DFT results

* SmLuO3 (P63cm): DFT (r2SCAN) (remark: 4f moments left out) magnetic moment 0.00 μB/atom
* TiTc (Pm-3m): DFT (PBEsol) formation energy -0.48 eV/atom
* ScTaOs2 (Fm-3m): DFT (PBEsol) volume 15.8 Å³/atom
* Cs2LiGaF6 (P-3m1): DFT (r2SCAN) volume 17.0 Å³/atom [observed: volume 17.20 Å³/atom (diffraction)]
* SrPb2Sn (P4/mmm): DFT (r2SCAN) formation energy -0.42 eV/atom
* (HF)2(NF3) (Cm): the Bethe-Salpeter equation for an X-ray absorption spectrum (on r2SCAN's bands) cross-section at the first peak of the N K edge by the Bethe-Salpeter equation 25.267 Mb
* 3R-MoS2 (R3m): r2SCAN+rVV10 density 4.91 g/cm³, energy above competing phases -259 meV/atom, cohesive energy 5.04 eV/atom [observed: density 5.0098 g/cm³ (3R, single crystal); MoS2 (molybdenite-2H, P63/mmc): cohesive energy 1488.1 kJ/mol (298 K, enthalpy of atomisation from thermochemical data)]
* KW2O6 (P4/m), wavelength: 633, thickness: 10: r2SCAN, from the optical spectrum plasma energy of the free electrons 3.37 eV
* enargite-type Cu3PSe4, temperature: 300: Boltzmann equation in PET-MAD, on a structure that the potential relaxed and DFT didn't share of the lattice thermal conductivity that is tunnelling between modes at 300 K by the Boltzmann equation in a learned potential 5 %, share of the heat-carrying phonons' scattering that is by four-phonon collisions at 300 K by the Boltzmann equation in a learned potential 10 %, free path beyond which half of the heat is carried at 300 K by the Boltzmann equation in a learned potential 80.7 nm
* AlNbO3 (P-6m2): hybrid DFT (HSE06) theoretical least direct gap 2.61 eV
* KFeSe2 (C2/c): DFT (r2SCAN) magnetic moment 0.00 μB/atom
* Bi2ScO4I (P4/mmm): hybrid DFT (HSE06) theoretical least direct gap 2.91 eV